Calculated properties

Compound, Space group, System, Theory, Remark, Computed energy gap [eV], experimental value
Na2LaBiSe2S2, P2/m, -, optB88-vdW, -, 1.66, -
BaCa2SeO6, "R-3, rhombohedral", under biaxial strain of +2% in the (0001) plane, PBEsol, -, 2.32, -
zirconium diselenide (ZrSe2), "R-3m, rhombohedral", under biaxial strain of -0.75% in the (0001) plane, HSE06+D3, -, 0.84, "unstrained ZrSe2 (P-3m1): band gap 1.12 eV (single crystal, optical absorption)"
Ta3Mo5, "P4mm, tetragonal", -, HSE06, -, 0.00, -
CoPdAgIn, "Pmmm, orthorhombic", +1.5% shear deformation between [001] and [010], PBEsol, doubtful: it relaxed to a cell whose proportions differ from the given one's by over 8%, 0.00, -
AgInSTe, "I212121, orthorhombic", -, revM11, -, 5.35, -
Y2HfIn2, Immm, -, HSE06, -, 0.00, -
Zn2Hg4Se5Te, "P3m1, trigonal", under biaxial strain of +1% in the (10-10) plane, r²SCAN+SOC, -, 0.00, -
SrO3, "Aea2, orthorhombic", -, DD-r²SCANH, -, 6.57, -
CsK2H2F, Immm, -, HSE06, -, 4.25, -
chalcopyrite silver aluminum sulfide, -, -, B3LYP, -, 3.54, "band gap 3.13 eV (single crystal, room-temperature gap)"
Zr3MoAu2, "P4/mmm, tetragonal", in the Zr3MoRh2 lattice, r2SCAN, -, 0.00, -
Au5Ag, "Cmmm, orthorhombic", -, HSE06, -, 0.00, -
Al5PAs4, I-4m2, -, HSEsol, -, 2.02, -
Ga5P4Sb, "Cm, monoclinic", -, HSE06, -, 1.50, -
Mg2B2C, "C2/m, monoclinic", -, HSEsol, -, 0.00, -
Ti2GaSb3, "P-4m2, tetragonal", -, LDA (VWN), -, 0.00, -
RbSnInBr4Cl2, "C2, monoclinic", -, WC, -, 2.07, -
Li2GaBSe4, "I-4, tetragonal", -, PBEsol0, -, 4.02, -
titanium nitride bromide (TiNBr), "R-3m, rhombohedral", uniaxially strained by -3% along [11-20], HSE06+D3(BJ), -, 1.33, -
Na2AlH5, "P4/mmm, tetragonal", -, GW (G₀W₀@r²SCAN), -, 4.55, -
Cs2Ca2AsSb, P4mm, -, DD-r²SCANH, -, 2.69, -
Al2BAs3, "P3m1, trigonal", -, WC, -, 0.35, -
Cs4TlI4Cl, "I4, tetragonal", uniaxially strained by +0.8% along [100], DD-RSH-CAM, -, 6.15, -
ZrSnNi4, "F-43m, cubic", pressurized to 2.5 GPa, vdW-DF2, -, 0.00, -
BaMgAlSn2, "I-4m2, tetragonal", +2.25% shear deformation between [001] and [100], LDA, -, 0.00, -
Al5P2AsSb2, "R3m, rhombohedral", -, r²SCANh, -, 1.08, -
InGa2AlAs3P, "Cm, monoclinic", -, r²SCAN+D4, -, 1.17, -
RhAsS, P213, -, DD-r²SCANH, -, 1.75, RhAsS (phase not stated): band gap 1.2 eV
SiGeO4, Cc, -0.8% biaxial strain in the (001) plane, HSE06, -, 6.67, -
CsCl-type rhodium aluminide, -, uniaxially strained by -1% along [110], HSE06, -, 0.00, -
Sr2ZrMnO6, "Fm-3m, cubic", -, PBEsol+U, not the ground state, 1.73, -